Simulation summary

indium gallium aluminum antimonide (InGaAl2Sb4) (space group Amm2) by LDA -> V/N 29.4 A^3/atom
zinc-blende SiGe (space group F-43m) by PBEsol (remark: without LO-TO splitting) -> highest phonon wavenumber at q = 0 (without LO–TO splitting) 407 cm^-1; vs lab value: Si0.5Ge0.5 (diamond-type random alloy, Fd-3m): highest zone-centre phonon = 490 cm⁻¹ (film, 300 K, Raman scattering)
chalcopyrite ZnSiP2 (space group I-42d) by PBEsol -> formation enthalpy -0.32 eV per atom; vs lab value: formation enthalpy = -123.9 kJ/mol
Ag2GaAlO4 (space group I-4) by AM05 -> theoretical E_g (direct) 0.507 eV